First-principles data

α-Cd3TeO6, substitutional nitrogen impurity at the oxygen site (site 2 of 3), 4.17% N; HSE06@PBE; calculated widest gap in the density of states around EF 1.653 eV; calculated E_LUMO − E_HOMO 1.653 eV; total spin moment per cell 1 μ_B; largest local spin magnetic moment μ_spin 0.266 μ_B
SnGeSi2O8 (Imm2); DFT-PBEsol; lattice parameter a 6.164 angstrom; lattice constant b 6.316 angstrom; lattice parameter c 5.748 angstrom
hexagonal PrH3O3; DFT-PBE; largest local spin magnetic moment μ_spin 1.890 μ_B
Ba2ScGaO4F2 (I4/mmm, #139); DFT (LDA); average volume per atom 13.0 A^3/atom
AsPS3 (P21/c, #14), neutral phosphorus on the sulfur site (site 2 of 3), 40-atom cell; PBE+D3(BJ); total spin moment per cell 1 μ_B; largest local spin magnetic moment μ_spin 0.222 μ_B
orthorhombic NiGe (Pnma), (100) surface, 10.5 Å film; DFT-PBEsol; work function Φ 4.51 eV
S (Cmmm), (001) surface, 12.9 Å film; DFT (r2SCAN); mean density of states in a window of roughly ±0.2 eV centred on EF 0.443 states/eV per atom
HfGeO4 (Cmmm, #65); hybrid DFT (HSE06); calculated widest gap in the density of states around EF 3.155 eV; calculated E_LUMO − E_HOMO 3.155 eV
ordered W0.4Mo0.6 (C2/m, #12); DFT-PBEsol; shortest nearest-neighbor distance 2.714 angstrom
ordered Ga0.5Al0.5P (R3m, #160); DFT-PBE; formation energy -0.53 eV atom⁻¹
ordered CaInSb0.25As0.75 (R3m, #160); DFT-PBEsol; highest zone-center phonon frequency of the computed cell 209.9 cm⁻¹; ΔE_mix vs. R3m CaInSb and R3m CaInAs 7.953 meV/atom
Cd6Te5Se (Cm); Stillinger-Weber (force field); average volume per atom 32.9 A^3/atom
Ta6AlSiC4 (P-6m2, #187), neutral tantalum vacancy (site 2 of 3), 48-atom cell; DFT-PBEsol; mean outward relaxation of the nearest neighbours around the defect -0.003 angstrom; displacement d_max of the most displaced host atom 0.108 angstrom
ordered Al0.5In0.5N (P4/mmm, #123); DFT-PBEsol (remark: doubtful: the cell and its end members may not have kept one structure); ΔE_mix vs. Fm-3m AlN and Fm-3m InN 285.7 meV/atom
CaLa3In4 (I4mm); PET-OMat-S (machine-learned potential); average volume per atom 30.4 A^3/atom
PbCdSSe(11-20) (R3m, #160), 10.4 Å film; r2SCAN+rVV10; surface formation energy 0.41 J m⁻²
ordered CaSn0.5Ge0.5(010) (Amm2, #38), 7.1 Å film; DFT-PBE; nearest-neighbor distance averaged over all atoms 2.906 angstrom; geometric slab thickness excluding atomic radii 5.125 angstrom; shortest nearest-neighbor distance 2.703 angstrom
PtNiGe2 (P21/m), (010) surface, 3.6 Å film; r2SCAN+rVV10; mean density of states in a window of roughly ±0.2 eV centred on EF 0.446 states/eV per atom
NbW2MoS8 (Cm, #8), substitutional phosphorus impurity at the sulfur site (site 6 of 8), 6.25% P; r2SCAN+D3(BJ); mean density of states in a window of roughly ±0.4 eV centred on EF 0.315 states/eV per atom
Ba2LaNbO6(010) (C2/m, #12), 9.1 Å film; WC (remark: doubtful: it includes the strain energy of another functional's geometry); surface formation energy 1.21 J m⁻²
CoPd2Ni (Pmm2); DFT-PBEsol; average volume per atom 12.7 A^3/atom
2H-CdI2 (P-3m1), sheet, 1 layer; HSE06@PBE; calculated min. direct gap 3.549 eV; vs experiment: CdI2 (P63mc): smallest direct gap 3.8 eV (at an unstated temperature, by optical reflectivity, on a single crystal)
KLaZrTiO6 (I-4, #82); MACE-MPA-0 (machine-learned potential) (remark: doubtful: the cell and its end members may not have kept one structure); ΔE_mix vs. I-42m KLaZr2O6 and I-42m KLaTi2O6 13.66 meV/atom
ordered Hf0.25Ti0.75N (Cmmm, #65), substitutional oxygen impurity at the nitrogen site (next to 1 Hf and 5 Ti), 25% O; DFT-PBEsol; mean density of states in a window of roughly ±0.4 eV centred on EF 0.373 states/eV per atom
Cu3Ge (P-6m2), Fe substituting for Cu (next to 12 Cu), 3.7% Fe; DFT-PBEsol; mean density of states in a window of roughly ±0.4 eV centred on EF 0.368 states/eV per atom; near-EF spin polarization -24.59 %; total spin moment per cell 2.964 μ_B; largest local spin magnetic moment μ_spin 2.732 μ_B
Sb2SSeI2 (Pmc21, #26), isolated sheet, 1 layer; PBE+D3(BJ); nearest-neighbor distance averaged over all atoms 2.752 angstrom; z_max − z_min of the atomic positions 11.28 angstrom; lattice parameter a 4.096 angstrom; lattice constant b 8.745 angstrom
ordered Na0.75Li0.25VO3 (C2, #5); MACE-MPA-0 (machine-learned potential) (remark: doubtful: the cell and its end members may not have kept one structure); ΔE_mix vs. C2/c NaVO3 and C2/c LiVO3 9.618 meV/atom
Zn3HgCd4Te8 (C2); DFT-PBEsol; me* 0.05 m_e
zinc-blende ZnS (F-43m), neutral S vacancy, 32-atom cell; HSE06@PBE; calculated widest gap in the density of states around EF 2.987 eV; calculated E_LUMO − E_HOMO 2.987 eV; vs experiment: undoped ZnS (sphalerite, F-43m): band gap 3.6 eV (at Γ)
ordered Al0.625In0.375P0.375As0.25Sb0.375 (Pm, #6); DFT (r2SCAN); average volume per atom 26.1 A^3/atom
AuCuSnBi(11-20) (P3m1, #156), 4.4 Å film; DFT-PBE; work function Φ 4.30 eV
ordered Ga0.5Al0.5N (Pmc21, #26), neutral nitrogen vacancy (site 2 of 2), 32-atom cell; DFT-PBE (remark: doubtful: the moment doesn't fit the electron count, so bands are partly filled on this k-mesh); total spin moment per cell 0.851 μ_B; largest local spin magnetic moment μ_spin 0.128 μ_B